Simulation summary

Within r2SCANh, trigonal O2 Ti1 [No. 162] is found to have a calculated E$_{gap}$ of 3.14 eV. In the lab, O2 Ti1 (phase not stated) shows a band gap of 3.0 eV (bulk).
monoclinic Ge2 O6 Si1 [No. 10] was studied in r2SCAN+rVV10, where its calculated E$_{gap}$ equals 3.40 eV.
Within r2SCANh, rhombohedral C2 Cs1 Fe1 O6 [No. 148] is found to have a calculated E$_{gap}$ of 3.05 eV.
Within DFT-PBE, B2 ScRu is found to have a calculated E$_{gap}$ of 0.00 eV.
hexagonal ordered Cs$_{0.5}$Rb$_{0.5}$SnI$_{3}$ [No. 194] was studied in DFT-HSE06, where its calculated E$_{gap}$ equals 1.65 eV. Experimentally, Cs0.5Rb0.5SnI3 (alloy, Pnma) has a band gap of 1.5 eV (film, photoluminescence peak).
BiNbO4 [Pnna] was studied in HSE06 with spin-orbit coupling, where its calculated E$_{gap}$ equals 4.09 eV. Measurements on it find a band gap of 3.08 eV (powder, diffuse reflectance).
Within DFT-PBE, tetragonal Co1 Na1 O4 Rb2 [No. 121] is found to have a calculated E$_{gap}$ of 0.58 eV.
Within r2SCANh, rhombohedral Lu1 O2 Rb1 [No. 166] is found to have a calculated E$_{gap}$ of 4.73 eV.
orthorhombic Pt1 Sc2 [No. 62] was studied in DFT-PBE, where its calculated E$_{gap}$ equals 0.00 eV.
tetragonal Ba1 P2 Re2 [No. 139] was studied in DFT-r2SCAN, where its calculated E$_{gap}$ equals 0.00 eV.
Within DFT-PBE, tetragonal Ga1 O6 Sr2 Ta1 [No. 87] is found to have a calculated E$_{gap}$ of 4.13 eV.
tetragonal Ag1 Cs2 F6 [No. 139] was studied in r2SCAN+rVV10, where its calculated E$_{gap}$ equals 0.62 eV.
Within HSEsol, tetragonal As2 Ba1 Li2 [No. 123] is found to have a calculated E$_{gap}$ of 0.00 eV.
K2PdP2 [Cmcm] was studied in DFT-HSE06, where its calculated E$_{gap}$ equals 1.81 eV.
orthorhombic Er1 Ge1 Pt1 [No. 62] was studied in DFT-PBE (remark: 4f levels left out), where its calculated E$_{gap}$ equals 0.00 eV.
Within r2SCAN+U+rVV10, NiFeBr4 [P21] is found to have a calculated E$_{gap}$ of 2.40 eV.
K3SbS4 [I-43m] was studied in DFT-PBE, where its calculated E$_{gap}$ equals 2.12 eV.
Within r2SCAN+rVV10, LaRhSe [P213] is found to have a calculated E$_{gap}$ of 0.51 eV.
Within DFT-r2SCAN, triclinic Li2 Ni4 O8 Ti1 [No. 2] is found to have a calculated E$_{gap}$ of 0.11 eV.
monoclinic Cd1 I4 Sr1 [No. 12] was studied in DFT-HSE06, where its calculated E$_{gap}$ equals 3.24 eV.
tetragonal Ru1 Si1 Sm1 [No. 129] was studied in DFT-r2SCAN (remark: 4f levels left out), where its calculated E$_{gap}$ equals 0.00 eV.
Within DFT-HSE06, RbMo3O8 [P-3m1] is found to have a calculated E$_{gap}$ of 2.08 eV.
Within r2SCAN+rVV10, tetragonal F1 Tl1 [No. 129] is found to have a calculated E$_{gap}$ of 3.10 eV.
monoclinic Cs1 F6 In1 Rb2 [No. 15] was studied in DFT-r2SCAN, where its calculated E$_{gap}$ equals 6.10 eV.
Within DFT-HSE06, monoclinic As2 O2 Se3 Sr2 [No. 15] is found to have a calculated E$_{gap}$ of 2.28 eV.
AuBF4 [Cmcm] was studied in DFT-HSE06, where its calculated E$_{gap}$ equals 2.44 eV.
Within DFT-r2SCAN, tetragonal Ba4 Mo13 N7 O14 [No. 123] (no spin) is found to have a calculated E$_{gap}$ of 0.00 eV.
trigonal Br1 Cl1 Mg1 [No. 156] was studied in HSE06+D3, where its calculated E$_{gap}$ equals 5.95 eV.
Within HSEsol, rhombohedral As1 I1 Sr2 [No. 166] is found to have a calculated E$_{gap}$ of 2.06 eV.
hexagonal Be3 O4 Sr1 [No. 190] was studied in GW (G0W0@r2SCAN), where its calculated E$_{gap}$ equals 6.78 eV.
Within DFT-HSE06, Hg2Al4Po3Te5 [Pm] is found to have a calculated E$_{gap}$ of 1.86 eV.
Within r2SCAN+rVV10, monoclinic Au1 I3 Rb1 [No. 12] is found to have a calculated E$_{gap}$ of 0.59 eV. In experiments on it, the band gap is 1.11 eV (distorted double perovskite, monoclinic, powder absorption spectroscopy).